First-principles data

formula  space group  case  functional  remark  net moment [μB/atom]  measured
SrLaFeTiO$_6$  F$\bar{4}$3m  with the lattice vectors of BaLaFeTiO$_6$  r2SCAN meta-GGA  -  0.5  -
HfTiFe$_2$H$_2$  Amm2  +1.6% (001) biaxial strain  DFT (PBE)  doubtful  0.0  -
BiFeO$_2$S  P4mm  -  DFT (PBE)  not the ground state  1.0  -
Gd$_4$IrGa$_{12}$  Im$\bar{3}$m  -  PBE+U  -  0.0  -
VSnSe$_4$  P$\bar{3}$m1  -  r2SCAN meta-GGA  -  0.2  -
MnPdPtNi  Pmmm  under 8 GPa pressure  DFT-LDA  -  1.1  -
stannite CCoTS  -  -  DFT (PBEsol)  not the ground state  0.3  -
Y$_3$TiO$_6$  P$\bar{6}$2m  -  DFT-LDA  -  0.1  -
Zr3TiMn8  P3m1  -  DFT (PBE)  -  0.4  -
ScFeGe  P-62m  spins ferromagnetic  DFT (PBE)  -  0.6  -
full-Heusler VMn$_2$Al  -  -  r2SCAN meta-GGA  doubtful  1.0  saturation moment per atom 0.455 μB (L2_1)
CGT (CrGeTe$_3$)  -  sheet, with the lattice vectors of CrSiTe$_3$  RPBE  -  0.6  -
K$_2$AgCoF$_6$  Fm$\bar{3}$m  -  DFT (PBEsol)  -  0.3  -
AlB2-type holmium diboride  -  -2% (0001) biaxial strain  DFT-LDA  -  1.4  HoB2 (P6/mmm): net moment 3 μB/atom (in a field of 5 T, at 2 K, by magnetisation, on a single crystal)
wurtzite chromium monoselenide  -  -  DFT (PBEsol)  -  2.0  -
hcp cobalt metal  -  -  r2SCAN meta-GGA  -  1.8  saturation moment per atom 1.72 μB (extrapolated to 0 K)
Co$_2$PCl  P$\bar{4}$m2  -  DFT (PBE)  doubtful  0.4  -
GdCuSb$_2$  P4/nmm  -  DFT (PBE)  -  1.7  -
SrEu  Cmmm  -  HSEsol  -  0.0  -
Fe$_2$CoNi  Cm  under 5 GPa pressure  DFT (PBE)  -  1.8  -
Cs$_3$MgCo$_2$F$_9$  P6$_3$/mmc  -  PBE+U  -  0.4  -
Cd$_2$V$_3$O$_8$  C2/m  -  r2SCAN meta-GGA  -  0.2  -
MnCoPd$_3$Ni$_3$  P$\bar{4}$m2  -  DFT (PBEsol)  -  1.1  -
Mn$_3$Ag$_2$Cu  P3m1  -  DFT (PBE)  doubtful  1.3  -